First-principles data

chalcopyrite CuBS<sub>2</sub>, +2% biaxial strain in the (110) plane / DFT (LDA) / volume per atom: 14 Å3/atom
Zn2GaPN4 (space group I-4) / DFT-PBEsol / total (electronic + ionic) dielectric constant: 10
orthorhombic disilver trioxide (Ag<sub>2</sub>O<sub>3</sub>) (space group Fdd2, no. 43) / AM05 / volume per atom: 13 Å3/atom [lab value: volume 12.36 Å³/atom (diffraction)]
tetragonal Tl<sub>2</sub>PBi (space group I-42d, no. 122) / PET-OMAD-S (machine-learned potential) / lowest Γ-point phonon frequency excluding acoustic modes (imaginary reported as negative): 17.59 cm^-1
CdSnO3 (space group P21/m) / DFT-PBEsol (remark: doubtful) / harmonic mean of the directional hole effective masses: 0.713 m_e
tetragonal Cd<sub>4</sub>HgSeTe<sub>4</sub> (space group I-4, no. 82) / rev-vdW-DF2 (remark: doubtful: it includes the strain energy of another functional's geometry) / E<sub>form</sub>: -0.3 eV per atom
GaAlB2N4 (space group R3m), -1% biaxial strain in the (0001) plane / DFT-PBEsol / volume per atom: 8 Å3/atom
wurtzite boron monophosphide, -3.6% uniaxial strain along [0001], other dimensions held / DFT (r2SCAN) / E(ε) − E(0): 24.31 meV per atom / uniaxial stress σ (positive in tension): -19.22 GPa
orthorhombic KAuH<sub>2</sub> (space group Immm, no. 71) / hybrid DFT (HSE06) / effective mass of electrons: 0.35 m_e
rhombohedral Cd<sub>3</sub>SnTe<sub>4</sub> (space group R-3m, no. 166) / DFT-PBEsol / density of states within about 0.2 eV of the Fermi energy: 0.167 states/eV per atom
orthorhombic NaLi<sub>2</sub>O<sub>9</sub> (space group Imm2, no. 44) / SevenNet-0 (machine-learned potential) (remark: doubtful: it relaxed to a cell whose proportions differ from the given one's by over 8%) / E<sub>form</sub>: -0.6 eV per atom
B4CO4 (space group I-4), at 2.5 GPa / PET-OMAD-S (machine-learned potential) / volume per atom: 7 Å3/atom
BaPO3 (space group Fm-3m) / DFT (r2SCAN) / calculated band gap: 1.3 eV
triclinic diphosphorus trisulfide (P<sub>2</sub>S<sub>3</sub>) (space group P-1, no. 2) / PET-OMat-S+D3(BJ) (machine-learned potential) / E<sub>form</sub>: -0.2 eV per atom [lab value: P2S3 (phase not stated): formation enthalpy -19.2 kcal/mol (relative to white phosphorus)]
GaAl2B2N5 (space group R3m) / DFT (r2SCAN) / calculated minimum direct band gap: 4.105 eV
tetragonal MnFe<sub>2</sub>Ni (space group I4/mmm, no. 139) / DFT (r2SCAN) (remark: doubtful: it relaxed to a cell whose proportions differ from the given one's by over 8%; without LO-TO splitting) / highest optical phonon frequency at Γ: 303 cm^-1
orthorhombic InSn<sub>2</sub> (space group Fmmm, no. 69) / DFT-PBEsol / lowest Γ-point phonon frequency excluding acoustic modes (imaginary reported as negative): 58.02 cm^-1
BaSr2Zn3O6 (space group C2), at 3 GPa / DFT (r2SCAN) / longest Zn–neighbour distance in the first coordination sphere: 2.006 Å / volume change: -2.997 %
In3GaSe4 (space group Cmcm) / SevenNet-0 (machine-learned potential) (remark: without LO-TO splitting) / highest optical phonon frequency at Γ: 234 cm^-1
orthorhombic LaLuAg<sub>2</sub>Cu<sub>2</sub>Zn<sub>6</sub> (space group Imm2, no. 44), +1.6% biaxial strain in the (010) plane, other dimensions held / DFT-PBEsol (remark: without LO-TO splitting) / highest optical phonon frequency at Γ: 228 cm^-1
AgBiW2O8 (space group I-4) / DFT (r2SCAN) / E<sub>form</sub>: -1.9 eV per atom
orthorhombic Hg<sub>7</sub>S<sub>3</sub>Te<sub>4</sub> (space group Imm2, no. 44) / hybrid DFT (HSE06) / calculated band gap: 0.0 eV
triclinic Nb<sub>2</sub>O<sub>2</sub>IBr<sub>3</sub> (space group P1, no. 1), +1% uniaxial strain along [010] / rVV10 / lowest Γ-point phonon frequency excluding acoustic modes (imaginary reported as negative): 60.94 cm^-1
Heusler Co<sub>2</sub>FeSi, +0.75% biaxial strain in the (001) plane / hybrid DFT (HSE06) / density of states within about 0.2 eV of the Fermi energy: 0.116 states/eV per atom / spin polarization near the Fermi level: 100 % / maximum local spin moment: 3.316 μB / E(ε) − E(0): 1.441 meV per atom / avg. in-plane stress (+ = tension): 2.719 GPa [lab value: unstrained Co2FeSi (L2_1 full Heusler, Fm-3m): ordered moment 2.6 μB (for Fe, 300 K, XMCD at L2)]